DFT results

niobium zirconium oxide (NbZr3O8) (I4/mmm) was studied in r2SCAN meta-GGA (remark: without LO-TO splitting), where its highest zone-center phonon frequency equals 673 cm-1.
Within GFN1-xTB (tight binding), 3R-MoSe2 (R3m) (-1% biaxial strain in the (0001) plane) (remark: doubtful: it relaxed to a cell whose proportions differ from the given one's by over 8%; without LO-TO splitting) is found to have a highest zone-center phonon frequency of 293 cm-1. Experiment gives MoSe2 (bilayer, P63/mmc) a highest zone-centre phonon of 354 cm⁻¹ (few layers, 2 layers, 4 K, near-resonant Raman).
the Zr-Cu-Al compound ZrCuAl4 (Cmme) was studied in GGA-PBEsol, where its density of states within about 0.4 eV of the Fermi level equals 0.549 states/eV per atom.
Within GGA-PBEsol, titanium vanadium nitride (Ti4VN5) (Immm) is found to have a volume of 9.1 Å³/atom.
Within rev-vdW-DF2, TaSi4C5 (P3m1) (+0.75% biaxial strain in the (0001) plane) is found to have a density of states within about 0.2 eV of the Fermi level of 0.265 states/eV per atom.
PbGe2Te3 (P-3m1) was studied in GGA-PBE, where its formation energy equals -0.17 eV/atom.
Within GLLB-SC, Cu2O (Pn-3m) is found to have a mean electron effective mass of 0.76 m_e. Experimentally, it has an electron mass of 1 m_e.
CuPt-type GaAs0.5Sb0.5 was studied in GGA-PBEsol, where its lattice constant a equals 4.167 Å, its lattice constant c equals 20.44 Å, its density equals 5.447 g/cm³, its mean distance to the nearest neighbour equals 2.503 Å, its shortest distance from Sb to its first shell of neighbours equals 2.591 Å and its longest distance from Sb to its first shell of neighbours equals 2.647 Å.